DFT results

Within PBE, the (110) face of zinc-blende gallium phosphide (F-43m) (7.8 Å thick film) is found to have an electron affinity of 4.08 eV. In experiments on it, the electron affinity is 3.45 eV (single crystal, (110) face, cleaved surface, approximate preliminary value, photoemission).

Within PBEsol, the (11-20) face of bismuth gallium oxide (BiGaO3) (R3c) (5.5 Å thick film) is found to have an electron affinity of 2.73 eV.

A nanosheet of SnSSe (Cm) (N = 2 layers) was studied in PBE+D3 (remark: doubtful), where its electron affinity equals 5.29 eV.

The (110) face of rutile magnesium fluoride (P42/mnm) (13.1 Å thick film) was studied in PBEsol, where its electron affinity equals 2.98 eV.

A nanosheet of beta-indium monoselenide (P63/mmc) (N = 2 layers) was studied in PBE+D3(BJ), where its electron affinity equals 4.63 eV. When InSe (layered, R3m) is measured, the electron affinity is 4.45 eV (few layers).

Within r2SCAN, the (11-20) face of Mg3SSe2 (P3m1) (8.3 Å thick film) is found to have an electron affinity of 2.99 eV.

Within r2SCAN+rVV10, a nanosheet of zirconium molybdenum sulfide (ZrMoS4) (Pmma) (1 ML) is found to have an electron affinity of 6.30 eV.

Within HSE06@PBE, the (11-20) surface of InAlPAs (P3m1) (6.2 Å film) is found to have an electron affinity of 4.26 eV.

The (10-10) face of potassium aluminum molybdate (P-3m1) (9.7 Å thick film) was studied in r2SCAN, where its electron affinity equals 5.86 eV.

The (10-10) face of wurtzite cadmium telluride (P63mc) (4.0 Å thick film) was studied in RPBE+D3, where its electron affinity equals 3.36 eV. As measured, CdTe (F-43m) has an electron affinity of 4.28 eV.

A sheet of 3R-MoSSe (R3m) (2 layers) was studied in PBE (remark: doubtful), where its electron affinity equals 3.62 eV.

Within PBEsol+D3(BJ), a nanosheet of GaInSeTe (R3m) (N = 3 layers) (remark: doubtful) is found to have an electron affinity of 4.67 eV.

Within PBE, the (100) face of SnGeO4 (Cmmm) (12.9 Å thick film) is found to have an electron affinity of 7.56 eV.

The (010) surface of YTaO4 (P2/c) (10.7 Å film) was studied in PBEsol, where its electron affinity equals 3.25 eV.

A sheet of 1T-PtSe2 (P-3m1) (2 layers) was studied in PBE, where its electron affinity equals 4.58 eV.

The (110) face of zinc-blende SnGe (H-terminated 11.0 Å slab) was studied in LDA, where its electron affinity equals 4.41 eV.

Within PBE, the (100) surface of LiZnPS4 (I-4) (14.3 Å film) is found to have an electron affinity of 3.44 eV.

The (11-20) face of indium gallium aluminum phosphide (InGa3AlP5) (R3m) (7.8 Å thick film) was studied in HSE06, where its electron affinity equals 3.84 eV.

Within PBE, the (100) face of SiGe (Pmma) (H-terminated 9.9 Å slab) is found to have an electron affinity of 3.44 eV.

Within PBE, the (100) face of CdBaPF (P4/nmm) (13.1 Å thick film) is found to have an electron affinity of 2.51 eV.

Within AM05, the (110) surface of zinc-blende GaAs (F-43m) (22.0 Å film) is found to have an electron affinity of 3.97 eV. Experiment gives the (110) surface of GaAs (F-43m) an electron affinity of 4.07 eV (single crystal, (110) face, photoelectric threshold minus gap).

Within PBEsol, the (010) surface of InGa2P3 (Imm2) (17.7 Å film) is found to have an electron affinity of 4.48 eV.

The (110) face of cristobalite-like germanium diselenide (I-42d) (10.2 Å thick film) was studied in PBE, where its electron affinity equals 4.32 eV.

The (11-20) face of AlBN2 (R3m) (7.1 Å thick film) was studied in HSE06@PBE, where its electron affinity equals 2.35 eV.